Calculated properties

Zr5H8 [I4/m] was studied in r2SCAN, where its bulk modulus equals 134 GPa.
orthorhombic BaTe2O6 [Cmcm, #63] was studied in r2SCAN, where its bulk modulus equals 87 GPa. Measurements on BaTe2O6 (Cmcm) find a bulk modulus of 88 GPa (synchrotron X-ray diffraction in a diamond-anvil cell).
rock-salt SrTe was studied in r2SCAN, where its bulk modulus equals 35 GPa. Measurements on it find a bulk modulus of 40 GPa.
Within r2SCAN, cubic Rb3SbSe3 [P2_13, #198] is found to have a bulk modulus of 13 GPa.
Within r2SCAN, Sc4TiCo5 [P4/mmm] is found to have a bulk modulus of 111 GPa.
orthorhombic LuHf2N [Cmmm, #65] was studied in r2SCAN, where its bulk modulus equals 119 GPa.
monoclinic Na2Al2TeS3 [C2, #5] was studied in r2SCAN, where its bulk modulus equals 35 GPa.
tetragonal Pt5Cu4 [I4/mmm, #139] was studied in r2SCAN, where its bulk modulus equals 219 GPa.
orthorhombic Sr3Cu4Ge4 [Immm, #71] was studied in r2SCAN, where its bulk modulus equals 68 GPa.
orthorhombic Sr2Fe2O5 [Fmmm, #69] was studied in r2SCAN+U, where its bulk modulus equals 122 GPa.
Within PBEsol, cubic La3Te4 [I-43d, #220] is found to have a bulk modulus of 59 GPa. When it is measured, the bulk modulus is 50 GPa (experimental value quoted in Table 1).
cubic Ti3Zn3C [Fd-3m, #227] was studied in r2SCAN, where its bulk modulus equals 141 GPa.
Within r2SCAN, K2NaAlAs2 [Ibam] is found to have a bulk modulus of 25 GPa.
Within r2SCAN, scheelite-type LiBiF4 is found to have a bulk modulus of 79 GPa.
Within r2SCAN+U, CrNb3O6 [P1] is found to have a bulk modulus of 210 GPa.
monoclinic Mg2Pd5 [C2/c, #15] was studied in r2SCAN, where its bulk modulus equals 134 GPa.
cubic perovskite SrFeO3 [Pm-3m, #221] was studied in r2SCAN, where its bulk modulus equals 158 GPa. Experimentally, it has a bulk modulus of 146 GPa.
Within r2SCAN, triclinic Cs2Li2SiO4 [P-1, #2] is found to have a bulk modulus of 44 GPa.
Within r2SCAN, Sr5B4TeO14 [P4/mnc] is found to have a bulk modulus of 86 GPa.
rhombohedral Zr3NbSe8 [R-3m, #166] was studied in r2SCAN+rVV10, where its bulk modulus equals 33 GPa.
rhombohedral Li4Fe3AlO8 [R-3m, #166] was studied in r2SCAN+U, where its bulk modulus equals 137 GPa.
monoclinic GeV3O9 [Cc, #9] was studied in r2SCAN+U, where its bulk modulus equals 39 GPa.
Within r2SCAN, orthorhombic CaYAlO4 [Aem2, #39] is found to have a bulk modulus of 167 GPa.
orthorhombic Co5Al6 [Immm, #71] was studied in r2SCAN, where its bulk modulus equals 152 GPa.